First-principles data

formula, space group, case, method, remark, result, experiment
Mn2Fe3Al4, "P-3m1, No. 164", pressure: 8 GPa, PBEsol+SOC, -, density of states N(E) averaged over approximately EF ± 0.2 eV 0.845 states/eV per atom; maximum spin magnetic moment on a single atom 1.577 μ_B; maximum on-site orbital magnetic moment (absolute value) 0.040 μ_B, -
Zr2P2Te, Immm, -, PBEsol, -, formation enthalpy -0.91 eV atom⁻¹, -
CoGaGe, "Pnma, No. 62", "-2.25% biaxial strain parallel to (001), zero out-of-plane strain", PBEsol, -, calculated band gap 0.00 eV, -
BS (boron monosulfide), "P-3m1, No. 164", -, PBEsol+D3, -, bulk modulus B 63 GPa, "BS (rhombohedral r-BS, R-3m): bulk modulus = 42.2 GPa (powder, 300 K, synchrotron X-ray diffraction in diamond anvil cell)"
Zr4Ni5Ag3Sn4, "P-43m, No. 215", -, vdW-DF2, -, formation enthalpy -0.16 eV atom⁻¹, -
LaMg5Ga2, "Immm, No. 71", -, rMS-RPBEl, doubtful: it includes the strain energy of another functional's geometry, formation enthalpy -0.26 eV atom⁻¹, -
LaNi2In, "P63/mmc, No. 194", -, r²SCAN, -, formation enthalpy -0.38 eV atom⁻¹, -
CaNiSn, P4/nmm, -2% uniaxial strain along [001], PBEsol, -, calculated band gap 0.00 eV, -
scheelite SrWO4, I41/a, +3% shear strain between [001] and [100], r²SCAN, -, me* 3.02 m0, -
Bi2Si3O9, "P63/m, No. 176", -, DD-RSH-CAM, -, calculated smallest direct gap 6.485 eV, -
ReWS3Se, "P3m1, No. 156", -, HSE06+D3(BJ), -, formation enthalpy -0.62 eV atom⁻¹, -
Na2TlPS4, I-42m, -, r²SCAN, -, volume per atom 24.9 Å³/atom, -